Simulation summary

r2SCAN+U, Reuss's bound at 300 K predicts that BaMoO$_{3}$ (barium molybdenum oxide) [P4/mmm, #123] has a bulk modulus at 300 K (Reuss average, r2SCAN+U) of 165.7 GPa.
r2SCAN+U, Reuss's bound at 300 K gives FeCrO$_{3}$ (iron chromium oxide) [R3c, #161] a bulk modulus at 300 K (Reuss average, r2SCAN+U) of 215.7 GPa.
r2SCAN+U, Reuss's bound at 300 K gives Cr$_{2}$O$_{14}$SbTaY$_{4}$ [C2/m, #12] a bulk modulus at 300 K (Reuss average, r2SCAN+U) of 185.2 GPa.
r2SCAN+U, Reuss's bound at 300 K gives Mo$_{2}$O$_{7}$Si$_{2}$ [C2/m, #12] a bulk modulus at 300 K (Reuss average, r2SCAN+U) of 172.4 GPa.
r2SCAN+U, Reuss's bound at 300 K gives Cs3NiO3 [P21/c] a bulk modulus at 300 K (Reuss average, r2SCAN+U) of 26.3 GPa.
r2SCAN+U, Reuss's bound at 300 K gives La$_{5}$Mo$_{4}$O$_{16}$ (lanthanum molybdenum oxide) [P1, #1] a bulk modulus at 300 K (Reuss average, r2SCAN+U) of 127.6 GPa.
r2SCAN+U, Reuss's bound at 300 K gives Lu$_{2}$Mo$_{2}$O$_{7}$ (lutetium molybdenum oxide) [I4$_{1}$/a, #88] a bulk modulus at 300 K (Reuss average, r2SCAN+U) of 191.3 GPa.
r2SCAN+U, Reuss's bound at 300 K gives SmVO$_{4}$ (samarium vanadium oxide) [P2$_{1}$/c, #14] a bulk modulus at 300 K (Reuss average, r2SCAN+U) of 111.9 GPa. When SmVO4 (I41/amd) is measured, the bulk modulus is 129 GPa (powder, high-pressure X-ray diffraction in methanol-ethanol-water).
r2SCAN+U, Reuss's bound at 300 K predicts that TiTaO$_{4}$ (titanium tantalum oxide) [P$\bar{4}$2$_{1}$m, #113] has a bulk modulus at 300 K (Reuss average, r2SCAN+U) of 221.2 GPa.
r2SCAN+U, Reuss's bound at 300 K predicts that MgNiO$_{2}$ (magnesium nickel oxide) [P4/mmm, #123] has a bulk modulus at 300 K (Reuss average, r2SCAN+U) of 179.7 GPa.
r2SCAN+U, Reuss's bound at 300 K gives B$_{3}$Mo$_{2}$O$_{12}$Ta [I4$_{1}$/amd, #141] a bulk modulus at 300 K (Reuss average, r2SCAN+U) of 252.3 GPa.
r2SCAN+U, Reuss's bound at 300 K gives Ni$_{15}$Ti$_{4}$O$_{24}$ (nickel titanium oxide) [P$\bar{3}$m1, #164] a bulk modulus at 300 K (Reuss average, r2SCAN+U) of 186.4 GPa.
r2SCAN+U, Reuss's bound at 300 K gives Y4Cr2NbSbO14 [P2221] a bulk modulus at 300 K (Reuss average, r2SCAN+U) of 177.3 GPa.